Computed values

Crystal  Case  lab value  Method  Paramagnet's gap by DMFT on the frontier bands [eV]  Paramagnet's lasting local moment along one axis by DMFT on the frontier bands [μB]
defect chalcopyrite manganese thiogallate  bands: r2scan, kelvin: 600  MnGa2S4 (I-4): band gap = 3.75 eV (single crystal, along c, spectroscopic ellipsometry)  r²SCAN+DMFT on the frontier bands at 600 K, paramagnetic  2.9  5